crystal, symmetry, system, theory, V/N [Å³ per atom], expt.
hexagonal molybdenum phosphide, -, +1% isotropic strain within the (11-20) plane, r²SCAN+rVV10, 14.5, unstrained MoP (P-6m2): volume 14.35 Å³/atom (diffraction)
RbMgH2F, P4/mmm, +0.75% uniaxial strain along [110], SOGGA11, 16.5, -
WSi5C6, P3m1, -, PET-MAD-S 1.6 (machine-learned potential), 10.7, -
Mg4Sr, I4/m, -, r²SCAN+rVV10, 27.8, Mg4Sr (P63/mmc): volume 30.15 Å³/atom (diffraction)